Simulation summary

1. AlWO4 (C2/m): r2SCAN+U mean atomic volume 9.9 A^3/atom [measured: volume = 9.78 Å³/atom (diffraction)]
2. GeNb2O5 (P21/c): r2SCAN total magnetic moment per atom 0.00 Bohr magnetons per atom
3. Ca3FeO4 (Pmmm): r2SCAN B_0 118 GPa
4. NiCuSi2 (P-3m1): r2SCAN ΔE_f -0.09 eV per atom
5. Mn5Cu3 (P4/mmm): r2SCAN calculated E_gap 0.00 eV
6. Sc8Fe3Ru4 (Pm-3m), double counting: fixed, bands: r2scan, kelvin: 600: r2SCAN+DMFT at 600 K with a fixed double counting, paramagnetic DMFT gap in the paramagnetic phase 0.0 eV, m*/m_band (DMFT) 1.28, Sommerfeld coefficient γ per formula unit from DMFT 43.9 mJ/(mol K²), max. long-lived local moment m_z (DMFT, PM phase) 0.49 Bohr magnetons, maximum root-mean-square z component of the instantaneous local moment in DMFT 1.66 Bohr magnetons
7. Cd3Cr9TeS15 (P1): r2SCAN shear modulus of elasticity 31 GPa, Young's modulus 82 GPa
8. SrF2 (strontium fluoride) (Amm2), (010) face: r2SCAN E_surf 0.70 J m-2 [measured: SrF2 (fluorite, Fm-3m): surface energy = 0.26 J/m² (controlled cleavage)]
9. NbCo2CdP3 (P3m1): r2SCAN+rVV10 volumetric mass density 6.85 g/cm3, energy relative to competing phases 68 meV atom⁻¹, crystal binding energy relative to isolated atoms 4.66 eV per atom, density of states at the Fermi level 0.54 per eV per atom
10. IrAg (Pmmn): r2SCAN total magnetic moment per atom 0.00 Bohr magnetons per atom
11. Zn4As2Se (P4/mmm): r2SCAN+rVV10 volumetric mass density 4.78 g/cm3, energy relative to competing phases 234 meV atom⁻¹, crystal binding energy relative to isolated atoms 2.37 eV per atom
12. NbPTe3Se (P1): r2SCAN+rVV10 total magnetic moment per atom 0.00 Bohr magnetons per atom
13. LiCaAs (Pnma): r2SCAN volumetric mass density 3.30 g/cm3, energy relative to competing phases -81 meV atom⁻¹, crystal binding energy relative to isolated atoms 3.41 eV per atom
14. AlGe5Bi2 (Cm): r2SCAN+rVV10 ΔE_f 0.05 eV per atom
15. V2O5 (vanadium(V) oxide) (Cc): r2SCAN total magnetic moment per atom 0.00 Bohr magnetons per atom
16. Hf2Si (dihafnium silicide) (Pnma), (210) face: r2SCAN vacuum work function 4.09 eV